crystal; symmetry; experiment; method; result
Pd(100)|NiO|NiO|MgO at −1% strain; -; -; VASP (PBE+U); "E_vac − E_F 3.48 eV; ΔE_ordering 73.0 meV; work of separation (WoS) 0.780 J/m^2"
CsPt2Zn (0001) surface; P63/mmc; -; PBE; E_vac − E_F 1.42 eV
Cs10Cd2O7; P-1; -; PBE; E_f -1.04 eV per atom
TlZnCl3; Pnma; -; r²SCAN+rVV10; mean atomic volume 23.6 Å3/atom
Zn2(BO3)(OH); P21; band gap = 5.33 eV (powder, 295 K, diffuse reflectance); HSE06; theoretical bandgap energy 5.03 eV
lithium metagermanate; C2/m; -; r2SCAN; magnetization M 0.00 Bohr magnetons per atom
Mg3W4Mo4B8; I-4m2; -; r²SCAN+rVV10; mean atomic volume 11.9 Å3/atom
PbCdI3 (0001) surface; P-3m1; -; r²SCAN+rVV10; surface energy γ 0.10 J/m^2